crystal, space group, system, measured, method, remark, average volume per atom [Å^3/atom]
ZnIrNb, #189, -, -, r²SCAN, -, 15.2
Zn3Hg3Mg2S8, #156, -, -, GGA-PBEsol, -, 22.3
WTiC, #31, -, -, PET-OMAD-S (machine-learned potential), -, 12.3
AlBAsSb, #160, -, -, r2SCAN+rVV10, -, 21.1
Al3GaC2O2, Fmm2, -1.6% uniaxial strain along [010], -, DFT-LDA, -, 11.0
Sc2SeO, R-3m, -, -, GGA-PBEsol, -, 14.9
barium orthoplumbate (Ba2PbO4), #55, -, Ba2PbO4 (I4/mmm): volume = 17.53 Å³/atom (diffraction), r2SCAN+rVV10, -, 17.6
KNaTl2Si2, P4mm, -, -, GGA-PBEsol, -, 27.5
Al2Zn4Cd, #12, -, -, PET-OMAD-S (machine-learned potential), -, 16.4
Ta2NbRu, P4/mmm, -1.5% biaxial strain in the (100) plane, -, GGA-PBEsol, -, 16.1
Cu5Sn, F-43m, -, -, r2SCAN+SOC, -, 13.4
In2MgGeN4, #121, -, -, GGA-PBEsol, -, 13.6
CaLaSi2, Pmc21, -, -, HSE, -, 24.6
ZnNa2O2, #166, -, -, GGA-PBEsol, doubtful: two programs disagree under PBEsol, 15.0
KCsPF6, #156, -, -, DFT-LDA, doubtful: it relaxed to a cell whose proportions differ from the given one's by over 8%, 14.8
lanthanum oxide bromide (LaOBr), #129, under 1 GPa pressure, LaOBr (P4/nmm) at ambient pressure: volume = 21.07 Å³/atom (diffraction), GGA-PBEsol, -, 20.4